DFT results

We ran HSE06 on orthorhombic RbSn2Cl5 (Fmmm) and found that its calculated widest gap near the Fermi level is 3.914 eV and its calculated gap between filled and empty levels is 3.914 eV.
We ran HSE06 on the point defect H_O in scheelite-type yttrium orthovanadate (6.25% H) and found that its calculated widest gap near the Fermi level is 2.677 eV, its calculated gap between filled and empty levels is 2.677 eV, its net spin moment of the cell is 1 μB and its largest spin moment on one atom is 0.776 μB. In the lab, undoped YVO4 (zircon, I41/amd) shows a band gap of 3.8 eV (single crystal, optical absorption and reflectance).
When monoclinic Ga2Al2AsSb3 (C2) is calculated with evGW0@r2SCAN, the calculated widest gap near the Fermi level is 1.230 eV and the calculated gap between filled and empty levels is 1.230 eV.
When the neutral point defect V_P (site 2 of 3) in monoclinic GaAl5P3As3 (Pm) (24-atom cell) is calculated with HSE06, the calculated widest gap near the Fermi level is 0.935 eV and the calculated gap between filled and empty levels is 0.000 eV.
When Ge substituting for Ga in Ga3VO7 (R3m) (1 in 9) is calculated with r²SCAN, the calculated widest gap near the Fermi level is 2.701 eV and the calculated gap between filled and empty levels is 0.612 eV.
We ran HSE06 on the neutral point defect V_Sb in cubic CrSbSe (P2_13) (24-atom cell) and found that its calculated widest gap near the Fermi level is 0.521 eV, its calculated gap between filled and empty levels is 0.521 eV, its net spin moment of the cell is 25 μB and its largest spin moment on one atom is 3.548 μB.
When the neutral point defect Na_Cd in tetragonal Na2CdGeSe4 (I-4) (32-atom cell) is calculated with r²SCAN, the calculated widest gap near the Fermi level is 2.083 eV and the calculated gap between filled and empty levels is 0.000 eV.
We ran LDA+U on Sc substituting for Ti in HfTiO4 (Pnc2) (1 in 4) and found that its calculated widest gap near the Fermi level is 3.445 eV and its calculated gap between filled and empty levels is 0.000 eV. Measurements on HfTiO4 (orthorhombic, Pbcn) find an optical gap of 3.42 eV (film, as deposited, indirect allowed transition, XPS Hf:Ti 0.48:0.52, optical absorption).
We ran HSE06 on a neutral Zn vacancy in MgZn3Se4 (P-43m) (32-atom cell) and found that its calculated widest gap near the Fermi level is 2.520 eV and its calculated gap between filled and empty levels is 0.000 eV.
We ran r2SCAN+rVV10 on Mo substituting for V in MnBiVO5 (P-1) (1 in 4) (remark: doubtful) and found that its calculated widest gap near the Fermi level is 0.774 eV. Experimentally, undoped MnBiVO5 (P-1) has a band gap of 1.8 eV (powder, diffuse reflectance).
We ran HSE06 on the point defect Sc_Al in chalcopyrite silver aluminum sulfide (10% Sc) and found that its calculated widest gap near the Fermi level is 3.166 eV and its calculated gap between filled and empty levels is 3.166 eV. In the lab, undoped AgAlS2 (chalcopyrite, I-42d) shows a band gap of 3.13 eV.
We ran SCAN0 on Fr3TeSe (P3) and found that its calculated widest gap near the Fermi level is 2.758 eV and its calculated gap between filled and empty levels is 2.758 eV.
When the neutral point defect V_Te in monoclinic CsAuTe2Se (C2/c) (40-atom cell) is calculated with DD-RSH-CAM, the calculated widest gap near the Fermi level is 1.520 eV and the calculated gap between filled and empty levels is 1.520 eV.
When the point defect Ru_V in trirutile Ta2VO6 (1 in 4) is calculated with GW (G0W0 from r2SCAN) (remark: not the ground state), the calculated widest gap near the Fermi level is 0.765 eV and the calculated gap between filled and empty levels is 0.765 eV.
We ran HSE06 on the point defect Hg_Cd (site 3 of 3) in monoclinic Cd3Zn2S3Te2 (Cm) (1 in 9) and found that its calculated widest gap near the Fermi level is 0.650 eV and its calculated gap between filled and empty levels is 0.650 eV.
When monoclinic InWO4F (C2/m) is calculated with HSE06, the calculated widest gap near the Fermi level is 6.155 eV and the calculated gap between filled and empty levels is 6.155 eV.
When the neutral point defect V_Cd (site 2 of 3) in tetragonal MgCd6ZnSe8 (P-42m) (32-atom cell) is calculated with HSE06, the calculated widest gap near the Fermi level is 1.306 eV, the calculated gap between filled and empty levels is 0.000 eV, the net spin moment of the cell is 1.998 μB and the largest spin moment on one atom is 0.320 μB.
When orthorhombic HBiSe2O6 (Cmc2_1) is calculated with TASK, the calculated widest gap near the Fermi level is 4.595 eV and the calculated gap between filled and empty levels is 4.595 eV.
When a neutral Fr vacancy (8-fold site) in Fr3LuF6 (I4/m) (30-atom cell) is calculated with HSE06, the calculated widest gap near the Fermi level is 7.144 eV, the calculated gap between filled and empty levels is 0.000 eV, the net spin moment of the cell is 1 μB and the largest spin moment on one atom is 0.103 μB.
We ran HSE06 on the point defect Ba_Rb in orthorhombic Rb2CdFCl3 (Immm) (1 in 10) and found that its calculated widest gap near the Fermi level is 4.573 eV and its calculated gap between filled and empty levels is 0.000 eV.
When the point defect Sb_Ga in zincblende gallium nitride (F-43m) (1 in 16) is calculated with WC, the calculated widest gap near the Fermi level is 1.054 eV and the calculated gap between filled and empty levels is 0.734 eV. Experiment gives undoped GaN (zincblende, F-43m) a band gap of 3.3 eV (low temperature).
When tetragonal K2CoSnO4 (I-4) is calculated with HSE06, the calculated widest gap near the Fermi level is 2.386 eV, the calculated gap between filled and empty levels is 2.386 eV and the largest spin moment on one atom is 2.665 μB.
When the point defect Ga_Al in tetragonal AgZn2AlTe4 (I-42m) (1 in 4) is calculated with DD-r2SCANH, the calculated widest gap near the Fermi level is 1.999 eV and the calculated gap between filled and empty levels is 1.999 eV.
When the neutral point defect V_Al (site 1 of 2) in monoclinic Ga2AlP3 (Pm) (24-atom cell) is calculated with DD-PBE0 (remark: doubtful: the moment doesn't fit the electron count, so bands are partly filled on this k-mesh), the calculated widest gap near the Fermi level is 1.312 eV, the calculated gap between filled and empty levels is 0.000 eV, the net spin moment of the cell is 0.750 μB and the largest spin moment on one atom is 0.165 μB.